r2SCAN+U run on monoclinic NiMnAl4O9 (No. 9) (remark: the magnetic order is undecided) finished: maximum atomic magnetic moment μ_max = 2.60 Bohr magnetons, magnetisation μ0M = 0.09 T, lowest energy among non-FM spin configurations, referenced to FM = -22 meV per magnetic atom
r2SCAN run on tetragonal Ni5Pt3 (No. 123) finished: maximum atomic magnetic moment μ_max = 0.93 Bohr magnetons, magnetisation μ0M = 0.60 T, magnitude of the spin polarization at the Fermi level = 72 %, lowest energy among non-FM spin configurations, referenced to FM = 72 meV per magnetic atom
r2SCAN run on orthorhombic Al7CrTa16O48 (No. 65) finished: maximum atomic magnetic moment μ_max = 2.48 Bohr magnetons, magnetisation μ0M = 0.08 T, lowest energy among non-FM spin configurations, referenced to FM = 4 meV per magnetic atom
r2SCAN run on orthorhombic CoBe2 (No. 65) finished: maximum atomic magnetic moment μ_max = 0.61 Bohr magnetons, magnetisation μ0M = 0.00 T, magnitude of the spin polarization at the Fermi level = 0.00 %, lowest energy among non-FM spin configurations, referenced to FM = -7 meV per magnetic atom
r2SCAN+U+rVV10 run on La10Cu7O22 (Cmmm) finished: maximum atomic magnetic moment μ_max = 0.61 Bohr magnetons, magnetisation μ0M = 0.00 T, lowest energy among non-FM spin configurations, referenced to FM = -161 meV per magnetic atom
r2SCANh run on hexagonal GdCr7N16 (No. 187) (remark: the magnetic order is undecided) finished: maximum atomic magnetic moment μ_max = 6.82 Bohr magnetons, magnetisation μ0M = 0.23 T
r2SCAN+U+rVV10 run on rhombohedral NaFe(CO3)(SeO3) (No. 146) finished: maximum atomic magnetic moment μ_max = 4.01 Bohr magnetons, magnetisation μ0M = 0.00 T, lowest energy among non-FM spin configurations, referenced to FM = -12 meV per magnetic atom
r2SCAN run on cubic Y3Ru2ZnN (No. 227) finished: maximum atomic magnetic moment μ_max = 0.08 Bohr magnetons, magnetisation μ0M = 0.00 T, magnitude of the spin polarization at the Fermi level = 0.00 %, lowest energy among non-FM spin configurations, referenced to FM = -11 meV per magnetic atom
r2SCAN+U run on CaFe2O4 (Pnma) finished: maximum atomic magnetic moment μ_max = 3.97 Bohr magnetons, magnetisation μ0M = 0.00 T, lowest energy among non-FM spin configurations, referenced to FM = -96 meV per magnetic atom; vs lab value: ordered moment = 4 μB (for Fe, 4.2 K)
r2SCAN+U run on triclinic Mn2InSbO6 (No. 2) finished: maximum atomic magnetic moment μ_max = 4.21 Bohr magnetons, magnetisation μ0M = 0.00 T, lowest energy among non-FM spin configurations, referenced to FM = -13.4 meV per magnetic atom; vs lab value: Mn2InSbO6 (alloy, R3): ordered moment = 3.2 μB (for Mn, 2 K, neutron powder diffraction)
r2SCAN run on hexagonal Ta3Cr2Si3B (No. 193) finished: maximum atomic magnetic moment μ_max = 2.15 Bohr magnetons, magnetisation μ0M = 0.00 T, magnitude of the spin polarization at the Fermi level = 0.00 %, lowest energy among non-FM spin configurations, referenced to FM = -131 meV per magnetic atom
r2SCAN run on tetragonal Ti4Fe3Hg3 (No. 123) (remark: the magnetic order is undecided) finished: maximum atomic magnetic moment μ_max = 1.75 Bohr magnetons, magnetisation μ0M = 0.00 T, magnitude of the spin polarization at the Fermi level = 0.00 %
r2SCAN run on rhombohedral Sr2Ni3 (No. 166) (remark: the magnetic order is undecided) finished: maximum atomic magnetic moment μ_max = 0.38 Bohr magnetons, magnetisation μ0M = 0.05 T, magnitude of the spin polarization at the Fermi level = 35 %, lowest energy among non-FM spin configurations, referenced to FM = 1 meV per magnetic atom
r2SCAN run on monoclinic InCrS2 (No. 13) finished: maximum atomic magnetic moment μ_max = 2.64 Bohr magnetons, magnetisation μ0M = 0.00 T, magnitude of the spin polarization at the Fermi level = 0.00 %, lowest energy among non-FM spin configurations, referenced to FM = -8 meV per magnetic atom
r2SCAN run on orthorhombic Ti13B12 (No. 65) finished: maximum atomic magnetic moment μ_max = 0.92 Bohr magnetons, magnetisation μ0M = 0.00 T, magnitude of the spin polarization at the Fermi level = 0.00 %, lowest energy among non-FM spin configurations, referenced to FM = -55 meV per magnetic atom
r2SCAN run on triclinic Gd16MnSi7O40 (No. 1) (remark: the magnetic order is undecided) finished: maximum atomic magnetic moment μ_max = 6.88 Bohr magnetons, magnetisation μ0M = 0.24 T, lowest energy among non-FM spin configurations, referenced to FM = -2 meV per magnetic atom